## Co$_{21}$Ge$_2$B$_6$ in #225
DFT-r2SCAN results
volumetric expansion from zero-point vibrations relative to the static lattice: 0.77 % of volume
mean atomic volume V$_{at}$ (T = 300 K): 9.79 Å3/atom
theoretical density at a temperature of 300 K: 8.46 g cm⁻³
static-lattice bulk modulus: 233 GPa
inverse compressibility at 0 K: 225 GPa
inverse compressibility at 300 K: 218 GPa

## YSn$_2$ in #63
DFT-r2SCAN results
volumetric expansion from zero-point vibrations relative to the static lattice: 0.35 % of volume
mean atomic volume V$_{at}$ (T = 300 K): 26.74 Å3/atom
theoretical density at a temperature of 300 K: 6.76 g cm⁻³
static-lattice bulk modulus: 60 GPa
inverse compressibility at 0 K: 60 GPa
inverse compressibility at 300 K: 57 GPa

## Hf$_3$TiN$_4$ in #221
DFT-r2SCAN results
volumetric expansion from zero-point vibrations relative to the static lattice: 0.56 % of volume
mean atomic volume V$_{at}$ (T = 300 K): 11.26 Å3/atom
theoretical density at a temperature of 300 K: 11.79 g cm⁻³
static-lattice bulk modulus: 271 GPa
inverse compressibility at 0 K: 266 GPa
inverse compressibility at 300 K: 263 GPa

## ε-ditungsten carbide
DFT-r2SCAN results
volumetric expansion from zero-point vibrations relative to the static lattice: 0.40 % of volume
mean atomic volume V$_{at}$ (T = 300 K): 12.56 Å3/atom
theoretical density at a temperature of 300 K: 16.73 g cm⁻³
static-lattice bulk modulus: 353 GPa
inverse compressibility at 0 K: 347 GPa
inverse compressibility at 300 K: 342 GPa
expt.: W2C (hexagonal (L'3), P63/mmc): density = 17.34 g/cm³ (X-ray density)

## Ir3Si in I4/mcm
DFT-r2SCAN results
volumetric expansion from zero-point vibrations relative to the static lattice: 0.29 % of volume
mean atomic volume V$_{at}$ (T = 300 K): 13.82 Å3/atom
theoretical density at a temperature of 300 K: 18.17 g cm⁻³
static-lattice bulk modulus: 323 GPa
inverse compressibility at 0 K: 319 GPa
inverse compressibility at 300 K: 313 GPa
expt.: density = 18.52 g/cm³ (SeTl type)

## HfTi$_7$N$_8$ in #225
DFT-r2SCAN results
volumetric expansion from zero-point vibrations relative to the static lattice: 0.73 % of volume
mean atomic volume V$_{at}$ (T = 300 K): 9.89 Å3/atom
theoretical density at a temperature of 300 K: 6.57 g cm⁻³
static-lattice bulk modulus: 289 GPa
inverse compressibility at 0 K: 282 GPa
inverse compressibility at 300 K: 278 GPa

## Cr$_2$N (dichromium nitride) in #162
DFT-r2SCAN results
volumetric expansion from zero-point vibrations relative to the static lattice: 0.91 % of volume
mean atomic volume V$_{at}$ (T = 300 K): 10.41 Å3/atom
theoretical density at a temperature of 300 K: 6.27 g cm⁻³
static-lattice bulk modulus: 176 GPa
inverse compressibility at 0 K: 167 GPa
inverse compressibility at 300 K: 163 GPa
expt.: volume = 9.97 Å³/atom (diffraction), density = 6.51 g/cm³ (hexagonal, theoretical), bulk modulus = 275 GPa

## Nb$_3$Al$_2$N in #213
DFT-r2SCAN results
volumetric expansion from zero-point vibrations relative to the static lattice: 0.48 % of volume
mean atomic volume V$_{at}$ (T = 300 K): 14.63 Å3/atom
theoretical density at a temperature of 300 K: 6.56 g cm⁻³
static-lattice bulk modulus: 207 GPa
inverse compressibility at 0 K: 203 GPa
inverse compressibility at 300 K: 201 GPa
expt.: density = 6.61 g/cm³ (cubic, X-ray density from lattice parameter)

## Co$_3$Pt$_5$ in #123
DFT-r2SCAN results
volumetric expansion from zero-point vibrations relative to the static lattice: 0.36 % of volume
mean atomic volume V$_{at}$ (T = 300 K): 14.00 Å3/atom
theoretical density at a temperature of 300 K: 17.08 g cm⁻³
static-lattice bulk modulus: 234 GPa
inverse compressibility at 0 K: 230 GPa
inverse compressibility at 300 K: 222 GPa

## AgCu$_2$SbS$_4$ in #121
DFT-r2SCAN results
volumetric expansion from zero-point vibrations relative to the static lattice: 0.61 % of volume
mean atomic volume V$_{at}$ (T = 300 K): 21.08 Å3/atom
theoretical density at a temperature of 300 K: 4.78 g cm⁻³
static-lattice bulk modulus: 70 GPa
inverse compressibility at 0 K: 68 GPa
inverse compressibility at 300 K: 66 GPa

## Pt in Fm-3m
DFT-r2SCAN results
volumetric expansion from zero-point vibrations relative to the static lattice: 0.24 % of volume
mean atomic volume V$_{at}$ (T = 300 K): 15.43 Å3/atom
theoretical density at a temperature of 300 K: 20.99 g cm⁻³
static-lattice bulk modulus: 270 GPa
inverse compressibility at 0 K: 267 GPa
inverse compressibility at 300 K: 258 GPa
expt.: volume = 15.09 Å³/atom (diffraction), density = 21.45 g/cm³ (native platinum), bulk modulus = 282.7 GPa (298 K)

## Mg$_3$Ni$_{20}$P$_6$ in #225
DFT-r2SCAN results
volumetric expansion from zero-point vibrations relative to the static lattice: 0.62 % of volume
mean atomic volume V$_{at}$ (T = 300 K): 11.61 Å3/atom
theoretical density at a temperature of 300 K: 7.06 g cm⁻³
static-lattice bulk modulus: 187 GPa
inverse compressibility at 0 K: 183 GPa
inverse compressibility at 300 K: 178 GPa

## Ti$_5$Ge$_3$ in #193
DFT-r2SCAN results
volumetric expansion from zero-point vibrations relative to the static lattice: 0.44 % of volume
mean atomic volume V$_{at}$ (T = 300 K): 16.17 Å3/atom
theoretical density at a temperature of 300 K: 5.87 g cm⁻³
static-lattice bulk modulus: 138 GPa
inverse compressibility at 0 K: 136 GPa
inverse compressibility at 300 K: 134 GPa
expt.: volume = 16.06 Å³/atom (diffraction)

## Co$_2$AlSi$_2$ in #164
DFT-r2SCAN results
volumetric expansion from zero-point vibrations relative to the static lattice: 0.65 % of volume
mean atomic volume V$_{at}$ (T = 300 K): 12.17 Å3/atom
theoretical density at a temperature of 300 K: 5.49 g cm⁻³
static-lattice bulk modulus: 194 GPa
inverse compressibility at 0 K: 189 GPa
inverse compressibility at 300 K: 186 GPa

## Ti2GaN in P63/mmc
DFT-r2SCAN results
volumetric expansion from zero-point vibrations relative to the static lattice: 0.62 % of volume
mean atomic volume V$_{at}$ (T = 300 K): 13.03 Å3/atom
theoretical density at a temperature of 300 K: 5.72 g cm⁻³
static-lattice bulk modulus: 171 GPa
inverse compressibility at 0 K: 167 GPa
inverse compressibility at 300 K: 164 GPa
expt.: density = 5.75 g/cm³ (theoretical density from lattice parameters), bulk modulus = 189 GPa (anvil cell compression)

## A15 Nb$_3$Te
DFT-r2SCAN results
volumetric expansion from zero-point vibrations relative to the static lattice: 0.32 % of volume
mean atomic volume V$_{at}$ (T = 300 K): 18.44 Å3/atom
theoretical density at a temperature of 300 K: 9.15 g cm⁻³
static-lattice bulk modulus: 175 GPa
inverse compressibility at 0 K: 173 GPa
inverse compressibility at 300 K: 170 GPa

## MnP-type ZrTe in Pnma
DFT-r2SCAN results
volumetric expansion from zero-point vibrations relative to the static lattice: 0.31 % of volume
mean atomic volume V$_{at}$ (T = 300 K): 25.03 Å3/atom
theoretical density at a temperature of 300 K: 7.26 g cm⁻³
static-lattice bulk modulus: 90 GPa
inverse compressibility at 0 K: 89 GPa
inverse compressibility at 300 K: 86 GPa
expt.: volume = 24.20 Å³/atom (293 K, diffraction)

## Y$_5$Ni$_2$Bi in #140
DFT-r2SCAN results
volumetric expansion from zero-point vibrations relative to the static lattice: 0.33 % of volume
mean atomic volume V$_{at}$ (T = 300 K): 25.40 Å3/atom
theoretical density at a temperature of 300 K: 6.30 g cm⁻³
static-lattice bulk modulus: 61 GPa
inverse compressibility at 0 K: 60 GPa
inverse compressibility at 300 K: 58 GPa